Computed values

Experiment gives unstrained ZnSe0.5Te0.5 (alloy, F-43m) a band gap of 2.3 eV. HSE06@PBE gives Zn2SeTe [P3m1] (+1.5% shear strain between [11-20] and [1-100]) a calculated lowest direct band-gap energy E_dir of 1.171 eV.
HSE06@PBE predicts that hexagonal MoSeTe [#187] ((0001) plane strained biaxially by +2.4%) has a calculated lowest direct band-gap energy E_dir of 0.894 eV.
HSE06@PBE predicts that tetragonal Mg4SSeTe2 [#111] ((001) plane strained biaxially by -1%) has a calculated lowest direct band-gap energy E_dir of 2.609 eV.
In experiments on GaSb (F-43m), the band gap is 0.8 eV (80 K, optical absorption edge). PBE0 gives zinc-blende GaSb [F-43m] a calculated lowest direct band-gap energy E_dir of 0.934 eV.
PBEsol+D3 gives Cd3ZnS3Se [R3m] (+2.4% biaxial strain in the (10-10) plane) a calculated lowest direct band-gap energy E_dir of 1.041 eV.
In the lab, GaAs (F-43m) shows a band gap of 1.42 eV (300 K, bulk). DFT-HSE06 predicts that wurtzite GaAs has a calculated lowest direct band-gap energy E_dir of 0.750 eV.
DFT-PBEsol gives Ge5SiN8 [R-3m] (+1% biaxial strain in the (0001) plane) a calculated lowest direct band-gap energy E_dir of 2.112 eV.
DFT-r2SCAN gives monoclinic ordered Sn0.5Si0.5O2 [#7] ((001) plane strained biaxially by -1%) a calculated lowest direct band-gap energy E_dir of 3.375 eV.
Experiment gives TaLiO3 (R3c) a smallest direct gap of 4.9 eV (298 K). DFT-PBEsol predicts that ilmenite-type TaLiO3 [#148] has a calculated lowest direct band-gap energy E_dir of 4.437 eV.
WC predicts that orthorhombic Co2MgO4 [#59] has a calculated lowest direct band-gap energy E_dir of 0.441 eV.
DFT-r2SCAN gives trigonal MoSnTeO8 [#156] a calculated lowest direct band-gap energy E_dir of 2.097 eV.
In experiments on unstrained ZnS (2H, P63mc), the band gap is 3.91 eV (2 K, gap at Gamma). WC predicts that wurtzite ZnS [#186] ((0001) plane strained biaxially by -2%) has a calculated lowest direct band-gap energy E_dir of 1.923 eV.
PBE+D3(BJ) predicts that monoclinic ordered SnSe1.25S0.75 [#8] (ε_[100] = +0.5%, uniaxial) has a calculated lowest direct band-gap energy E_dir of 0.402 eV.
DFT (LDA) gives hexagonal WSeTe [#187] ((0001) plane strained biaxially by +1.5%) a calculated lowest direct band-gap energy E_dir of 0.574 eV.
HSE06@PBE predicts that rhombohedral Al2LuBO6 [#155] has a calculated lowest direct band-gap energy E_dir of 5.525 eV.
DFT (LDA) gives tetragonal MgCaNH [#109] ((100) plane strained biaxially by -1.5%) a calculated lowest direct band-gap energy E_dir of 1.461 eV.